Formula, Space group, Case, Theory, Result, expt.
α-magnesium metal, -, under biaxial strain of +1.5% in the (101̄0) plane, PBE+D3(BJ), electronic DOS in a window of about ±0.2 eV centered on the Fermi energy 0.402 states/eV per atom; elastic strain energy 2.157 meV atom⁻¹; half-trace of the in-plane stress tensor (compression negative) 0.951 GPa, -
ordered Cd₀.₅Hg₀.₅S₀.₅Te₀.₅, #3, -, PBE, calculated VBM–CBM gap 0.43 eV, -
cubic lead zirconium oxide, #221, external pressure of 6 GPa, PET-OMat-S (machine-learned potential), lowest zone-center optical phonon frequency (negative if imaginary) -130.2 cm-1, -
Bi2 Se1 Te2, -, "2D sheet, biaxially strained in plane by +3%", LDA, conduction-band effective mass 0.08 m_e, -
intermetallic Co₂NiAg, #156, -1% uniaxial strain parallel to [0001], EAM (force field), elastic strain energy 0.724 meV atom⁻¹; uniaxial stress σ (positive in tension) -1.826 GPa, -
S1 Se1 Sn1, -, "2D sheet, at the lattice parameters of PtSSe", LDA, calculated VBM–CBM gap 0.61 eV, -
C1 Ge2 Si1, #115, +1.5% uniaxial strain parallel to [100], PBE, lowest zone-center optical phonon frequency (negative if imaginary) 126.3 cm-1, -
intermetallic MoNbAl₄, #3, external pressure of 7.5 GPa, CHGNet 0.3.0 (machine-learned potential), atomic volume 15.0 Å³/atom, -
B1 Ga1 P2, #160, -, r2SCAN+D3(BJ), harmonic average of the effective mass of holes over crystal directions 0.261 m_e, -
wurtzite cadmium(II) sulfide, #186, -, PBEsol, conduction-band effective mass 0.12 m_e, electron mass 0.2 m_e (300 K)
barium aluminum germanide (BaAlGe), #187, under biaxial strain of +2.25% in the (0001) plane, PBE, atomic volume 29.6 Å³/atom, -
Ga2TeSe, P3m1, +0.8% biaxial strain in the (0001) plane, PBE+D3(BJ), calculated min. direct gap 0.196 eV, "GaTe0.5Se0.5 (alloy, monoclinic, C2/m): band gap 1.8 eV (nanostructure, photoluminescence)"
InGaNAs, I212121, -, PBE, formation energy per atom 0.03 eV atom⁻¹, -
lead cadmium selenide (PbCdSe₂), #156, -, r2SCAN, conduction-band effective mass 0.37 m_e, -
10H-zinc(II) sulfide, -, -1.5% uniaxial strain parallel to [112̄0], LDA, conduction-band effective mass 0.15 m_e, unstrained ZnS (phase not stated): electron mass 0.28 m_e (300 K)
strontium tin titanium oxide (Sr₂SnTiO₆), #123, -, PBE, formation energy per atom -2.64 eV atom⁻¹, -